Simulation summary

With HSE06 hybrid DFT, we obtain for RhI3 [C2/m] a calculated smallest direct gap of 2.05 eV. In the lab, it shows an optical gap of 1.2 eV (powder). With r2SCAN meta-GGA, we obtain for CoNi [R-3m, No. 166] a total magnetic moment per atom of 1.3 μB/atom. When Co0.5Ni0.5 (alloy, fcc, Fm-3m) is measured, the saturation moment per atom is 1.173 μB (298 K). Calculations on the (011) face of KPd2Sb [Pnma, No. 62] with r2SCAN meta-GGA yield a DFT-r2SCAN adsorption energy of atomic hydrogen of -0.63 eV, a ΔE_CO* (r2SCAN) of -1.78 eV and a r²SCAN adsorption energy difference ΔE_H − ΔE_CO of 1.15 eV. Calculations on Sr3MoO6 [R-3] with HSE06 hybrid DFT yield a calculated smallest direct gap of 3.92 eV.